Computed values

Within DFT-r2SCAN, SrMg5Sn3 in P4/mmm is found to have a pressure coefficient of the highest zone-center phonon frequency of 8.40 cm⁻¹ per GPa, a mode Grüneisen parameter of the highest-frequency zone-center phonon of 1.31, a pressure-induced shift rate of the highest-frequency Raman peak of 7.86 cm⁻¹ per GPa, a lowest mode Grüneisen parameter among Γ-point phonons above 50 cm⁻¹ of 1.11, a bulk modulus under hydrostatic pressure of 42 GPa and a highest zone-centre vibrational wavenumber excluding the longitudinal-optical (LO) shift of 271 cm^-1.
SbTeTh in #71 (wavelength: 633, thickness: 10) was studied in DFT-PBE, where its lowest principal plasma energy equals 0.44 eV, its width of the transparency window above the lowest plasmon equals 0.00 eV, its reflectance (633 nm) equals 41 %, its Q$_{LSP}$ (−ε′/ε″) at 633 nm equals 0.00, its L* colour parameter equals 73 and its CIE a* equals -3.
NOs$_4$Re$_3$ in #187 was studied in DFT-r2SCAN, where its volume equals 13.1 Å3/atom.
Experimentally, InVO4 (Cmcm) has a highest zone-centre phonon of 918 cm⁻¹ (Raman). orthorhombic indium vanadate was studied in DFT-r2SCAN, where its highest zone-centre vibrational wavenumber excluding the longitudinal-optical (LO) shift equals 943 cm^-1, its Raman shift of the strongest line from 120 to 400 cm⁻¹ equals 387 cm^-1, its Raman efficiency of the most intense line between 120 and 400 cm⁻¹ equals 153.5 10⁻⁹ per cm and steradian, its total Raman scattering efficiency in the 120–400 cm⁻¹ range (excluding LO modes) equals 411.0 10⁻⁹ per cm and steradian and its integrated intensity of the strongest Raman peak between 120 and 400 cm⁻¹ relative to the whole spectrum equals 20 %.
NaMgF3 in P4/mbm was studied in DFT-HSE06, where its calculated VBM–CBM gap equals 8.82 eV.
Within DFT-r2SCAN, CaIrSi$_3$ in #107 is found to have an E$_f$ of -0.67 eV per atom.
Within r2SCAN+rVV10, YBiTe in P4/nmm is found to have a flat-surface solar absorptance of 48 %, a Q$_{LSP}$ (−ε′/ε″) at 633 nm of 0.00 and a reflectance (633 nm) of 33 %.
Within DFT-r2SCAN, LiSr2Fe2N3 in C2/c is found to have an effective mass of electrons of 1.60 m0.
Within r2SCAN with independent particles and HSE06's gap, BaHgO$_2$ in #166 is found to have an IPA optical dielectric constant of 3.53, an Abbe number (ν$_d$) of 23.7, a polarization anisotropy of the absorption onset of 0.37 eV and an abs. coeff. (589 nm) of 0.00 per μm.
Within r2SCAN, of the electrons alone, sulphur trioxide in #14 is found to have a birefringence magnitude of 0.116 and an index of refraction (n) of 1.558.
Within r2SCAN+D4, Cl$_7$Nb$_2$O in #2 is found to have a D$_{calc}$ of 2.97 g/cm3.
Within DFT-r2SCAN, KCuTe2 in P4/mbm is found to have an optical dielectric constant of 12.46.
HO$_3$RbTe in #1 was studied in DFT-PBEsol, where its volume equals 18.4 Å3/atom.
Within a learned potential, on a structure that the potential relaxed and DFT didn't, Lu3Y2Ge3 in P63/mcm is found to have an equilibrium volume V$_0$ from ML force field relaxation only (no DFT relaxation) of 23.55 Å3/atom, an energy of formation ΔE$_f$ from a machine-learned interatomic potential at the geometry optimized with that potential rather than DFT of -0.870 eV per atom and a ΔE$_{MLIP}$ vs. competing phases (MLIP-relaxed, not DFT-relaxed) of 17 meV atom⁻¹.
Experiment gives LaRh (Cmcm) a formation enthalpy of -0.584 eV/atom (298 K, high temperature calorimetry). Within r2SCAN+rVV10, LaRh in #221 is found to have an E$_f$ of -0.65 eV per atom.
Cl$_2$O$_{11}$Te$_6$ in #63 was studied in DFT-HSE06, where its calculated VBM–CBM gap equals 4.14 eV.
Within DFT-r2SCAN, Hg$_2$K in #74 is found to have a lowest principal plasma energy of 3.85 eV, a flat-surface solar absorptance of 50 %, a Q$_{LSP}$ (−ε′/ε″) at 555 nm of 0.00, a reflectance (555 nm) of 22 %, a T$_{vis}$ (daylight, 10 nm thick film) of 57 % and a difference in %R between polarizations (λ = 555 nm) of 30 points.
Lu$_2$O$_9$Zr$_3$ in #1 was studied in DFT-r2SCAN, where its D$_{calc}$ equals 7.41 g/cm3, its energy relative to the most stable decomposition products equals 26 meV atom⁻¹ and its cohesive energy equals 7.44 eV per atom.
Within DFT-r2SCAN, Al$_2$Ba$_3$Sn$_2$ in #71 is found to have a plasma energy ħω_p (r2SCAN) of 1.97 eV, a 300 K resistivity of 8-nm-wide square nanowires calculated with the r²SCAN functional of 70.6 micro-ohm cm, a ρ$_{ph}$(77 K) from Ziman's formula with r2SCAN of 18.30 micro-ohm cm, a r2SCAN phonon-limited TCR at room temperature of 0.35 % per K, a τ$_{Drude}$ (300 K, r2SCAN) of 13.1 fs and a resistivity anisotropy ρ$_{max}$/ρ$_{min}$ of 14.96.
zinc hydroxyfluoride in #62 was studied in DFT-HSE06, where its calculated smallest valence-to-conduction band separation at the same k-point equals 4.87 eV.
Ca$_3$Sn$_4$Te$_7$ in #146 was studied in r2SCAN+rVV10, where its net spin moment equals 0.00 μ_B/atom.
Ca$_2$LiO$_4$Sc in #139 was studied in DFT-r2SCAN, where its E$_f$ equals -3.16 eV per atom.
Experimentally, CsSbSe2 (P21/c) has a volume of 35.65 Å³/atom (diffraction). CsSbSe$_2$ in #14 was studied in r2SCAN+rVV10, where its volume equals 37.6 Å3/atom.
Within DFT-r2SCAN, ordered TaSe$_{1.5}$S$_{1.5}$ in #6 is found to have a width of the photon-energy range with indefinite permittivity of 1.31 eV, a chroma √(a*² + b*²) of 12, a L* colour parameter of 68, a CIE a* of -1, a b* of 12 and a flat-surface solar absorptance of 56 %.